First-principles data

| crystal | space group | case | theory | V/N [Å^3/atom] | measured |
|---|---|---|---|---|---|
| thortveitite (scandium pyrosilicate) | - | -3% biaxial strain in the (001) plane | rigid-ion Morse (force field) | 11 | unstrained Sc2Si2O7 (C2/m): volume = 11.47 Å³/atom (diffraction) |
| orthorhombic Na12Au2CuAgO8 | Amm2 | -1% biaxial strain in the (001) plane | DFT-PBE | 18 | - |
| orthorhombic Ga3AlAs3Sb | Amm2 | - | r²SCAN+D4 | 24 | - |
| trigonal SnSi2Ge3 | P3m1 | - | GFN1-xTB (tight binding) | 25 | - |
| orthorhombic CaMgSi (calcium magnesium silicide) | Pnma | -1.5% biaxial strain in the (001) plane | DFT-PBEsol | 22 | unstrained CaMgSi (Pnma): volume = 22.68 Å³/atom (100 K, diffraction) |
| monoclinic MoPtS4 | P2/m | - | rev-vdW-DF2 | 19 | - |
| rhombohedral In3AlSb4 | R3m | +1.5% biaxial strain in the (0001) plane | PET-OMat-S (machine-learned potential) | 36 | - |
| TiWO5 | I4mm | - | DFT-PBEsol | 17 | - |
| rhombohedral TaTe2 (tantalum(IV) telluride) | R-3m | +1.5% uniaxial strain along [11-20] | DFT (LDA) | 26 | unstrained TaTe2 (C2/m): volume = 26.32 Å³/atom (diffraction) |
| monoclinic HfSn3O8 | P2/m | +2.4% biaxial strain in the (001) plane | PET-MAD-S 1.6 (machine-learned potential) | 12 | - |
| TaSbSe5 | I4mm | - | DFT-PBEsol | 45 | - |
| TaWTi2N4 | P3m1 | - | DFT-PBEsol | 10 | - |